| Formula | Space group | System | observed | Theory | Result |
|---|---|---|---|---|---|
| TiSnS3Se | P3m1 | under +1.6% of biaxial strain in the (0001) plane | - | optB88-vdW | calculated E_gap (HOMO-LUMO) 0.099 eV |
| BaAg2SnSe4 | I222 | - | - | B3LYP | calculated E_gap (HOMO-LUMO) 1.475 eV |
| ordered In0.75Al0.25N | Pm | Ge-for-Al substitution (Ge_Al), 1 in 4 | - | PBEsol | calculated E_gap (HOMO-LUMO) 0.000 eV |
| TlAlPAs | P3m1 | Sn-for-As substitution (Sn_As) (next to 1 Al and 3 Tl), 12.5% Sn | - | HSE06 | calculated E_gap (HOMO-LUMO) 0.000 eV |
| Sn6Al2Si13Ge21 | P1 | far pair | - | LDA | calculated E_gap (HOMO-LUMO) 0.000 eV |
| WMoS2Se2 | P-6m2 | Ga substituting for W, 1 in 4 | - | PBE+D3(BJ) | calculated E_gap (HOMO-LUMO) 0.000 eV |
| Al2GaBNP3 | Amm2 | O-for-N substitution (O_N), 1 in 4 | - | PBEsol+D3 | calculated E_gap (HOMO-LUMO) 0.000 eV |
| ordered Mg0.5Cd0.25Zn0.25O | P4mm | Cl-for-O substitution (Cl_O) (next to 1 Cd, 1 Mg and 4 Zn), 1 in 16 | - | PBE | calculated E_gap (HOMO-LUMO) 0.000 eV |
| BiSbSeTe2 | R3m | Sn-for-Sb substitution (Sn_Sb), under +2.4% of biaxial strain in the (0001) plane, 25% Sn | - | PBE+D3(BJ) | calculated E_gap (HOMO-LUMO) 0.000 eV |
| InGaAlSb2As | Pm | - | - | r²SCAN | calculated E_gap (HOMO-LUMO) 0.166 eV |
| Cs2LiInCl4 | P4mm | Se substituting for Cl (next to 1 Li), 1 in 16 | - | r2SCAN0 | calculated E_gap (HOMO-LUMO) 2.640 eV; cell spin magnetic moment 1 μ_B; largest local magnetic moment (spin contribution) 0.523 μ_B |
| ordered Sn0.25Si0.75 | P3m1 | neutral Si vacancy (V_Si) (next to 1 Si and 3 Sn), 36-atom cell | - | HSE06 | calculated E_gap (HOMO-LUMO) 0.000 eV; largest local magnetic moment (spin contribution) 0.000 μ_B |
| ordered InAs0.5Sb0.5 | P-4m2 | Te-for-As substitution (Te_As), 1 in 8 | - | PBE | calculated E_gap (HOMO-LUMO) 0.000 eV |
| ordered GaTe0.5Se0.5 | P-6m2 | neutral Se-on-Te antisite (Se_Te), 32-atom cell | GaTe0.5Se0.5 (alloy, monoclinic, C2/m): band gap = 1.8 eV (nanostructure, photoluminescence) | PBE+D3(BJ) | calculated E_gap (HOMO-LUMO) 0.187 eV; calculated largest eigenvalue gap in the neighborhood of the Fermi level 0.203 eV |
| BiSb3Se3Te3 | Cm | P-for-Se substitution (P_Se) (next to 3 Bi and 3 Sb), 1 in 9 | - | PBE+D3 | calculated E_gap (HOMO-LUMO) 0.000 eV |
| CsCNS | Pnma | Ga-for-C substitution (Ga_C), 1 in 8 | - | HSE06@PBE | calculated E_gap (HOMO-LUMO) 2.110 eV; cell spin magnetic moment 1 μ_B; largest local magnetic moment (spin contribution) 0.286 μ_B |